DFT results

Q: What does GFN1-xTB (tight binding) give for zinc-blende InP in F-43m (-2% biaxial strain in the (001) plane)?
A: The energy relative to the unstrained cell is 5.289 meV/atom and the mean in-plane stress, positive in tension is -1.621 GPa.

Task: estimate the PBEsol result for Mg4SSe3 in Pm, No. 6 (-3.6% uniaxial deformation along [001], cell otherwise fixed).
Answer: energy relative to the unstrained cell 7.656 meV/atom and uniaxial stress, positive in tension -2.676 GPa

Task: estimate the PET-MAD-S 1.6 (machine-learned potential) result for SnSi4C5 in I-4m2 (-1.5% biaxial strain in the (100) plane).
Answer: volume 11 Å³/atom

Q: What does PBEsol give for Al4PSbAs2 in I-4 (+2.4% biaxial strain in the (110) plane, other dimensions held)?
A: The calculated band gap is 0.9 eV.

Q: What does PBEsol give for CaNb2O6 in P42/mnm (-1.2% biaxial strain in the (001) plane)?
A: The mean electron mass is 1.15 m_e.

Q: What does PBE give for PbPN3 in Amm2, No. 38 (remark: doubtful: it includes the strain energy of another functional's geometry)?
A: The energy of formation is 0.5 eV/atom.

Task: estimate the HSE06 result for ZnHgSTe in P3m1, No. 156 (under biaxial strain of +1.5% in the (0001) plane).
Answer: calculated smallest direct gap 0.602 eV

Q: What does PBEsol give for B2 ScAl in Pm-3m (+3% biaxial strain in the (111) plane)?
A: The volume is 20 Å³/atom.

Q: What does PBE give for FeMn3Sb4 in P2/m, No. 10?
A: The volume is 20 Å³/atom.

Q: What does LDA give for GaBN2 in P-6m2, No. 187 (remark: without LO-TO splitting)?
A: The top optical phonon is 1075 cm-1.

Task: estimate the PBEsol result for SrV2C2 in P4mm (spins ferromagnetic).
Answer: density of states within about 0.4 eV of the Fermi level 0.723 states/eV per atom, spin polarisation near the Fermi level -0.45 % and largest spin moment on one atom 0.195 μB

Task: estimate the LAK result for delta-VN.
Answer: volume 9 Å³/atom
In the lab, it shows a volume of 8.79 Å³/atom (diffraction).

Q: What does PET-OMat-S (machine-learned potential) give for Pb6C5Ge in Cm, No. 8 (remark: without LO-TO splitting)?
A: The top optical phonon is 492 cm-1.

Task: estimate the HSE06@PBE result for ZrO2 in Pca21, No. 29 (under biaxial strain of -1% in the (001) plane).
Answer: calculated band gap 5.9 eV
Measurements on unstrained ZrO2 (phase not stated) find a band gap of 5.8 eV (indirect).

Task: estimate the PBE result for Pt9Fe in P-6m2, No. 187.
Answer: volume 15 Å³/atom

Task: estimate the PBE result for Hg2SSe in P-4m2, No. 115 (under biaxial strain of +0.5% in the (001) plane).
Answer: strain normal to the (001) plane -0.742 %

Q: What does PBE give for La4N3F3 in P2/m, No. 10 (under biaxial strain of -3% in the (001) plane)?
A: The hole mass (harmonic mean over directions) is 1.266 m_e, the energy relative to the unstrained cell is 10.50 meV/atom and the mean in-plane stress, positive in tension is -3.178 GPa.

Q: What does GFN1-xTB (tight binding) give for Ga8P5As3 in Pm, No. 6 (under biaxial strain of +1% in the (100) plane)?
A: The energy relative to the unstrained cell is 1.864 meV/atom and the mean in-plane stress, positive in tension is 1.284 GPa.

Task: estimate the PBE result for Ge2COS in Cc, No. 9.
Answer: shortest distance from C to its first shell of neighbours 1.867 Å and longest distance from C to its first shell of neighbours 1.893 Å

Q: What does HSE06@PBE give for ZnMgO2 in P3m1, No. 156?
A: The calculated band gap is 3.1 eV.
As measured, Mg0.5Zn0.5O (alloy) has a band gap of 4.5 eV (film, metastable solid solution).

Q: What does PBE give for TaZrHfO6 in P-3m1, No. 164 (ordering with P-3m1 symmetry, 0% of pairs unlike)?
A: The volume is 11 Å³/atom.

Q: What does Stillinger-Weber (force field) give for an isolated sheet of MoWS4 (both in-plane lattice constants changed by -1.5%)?
A: The energy relative to the unstrained cell is 5.978 meV/atom and the mean in-plane stress, positive in tension is -2.352 N/m.

Task: estimate the PBE result for a sheet of HfZrSiGeTe8.
Answer: mean electron mass 0.51 m_e

Task: estimate the PBEsol result for Cr4NbC5 in R-3m, No. 166.
Answer: volume 9 Å³/atom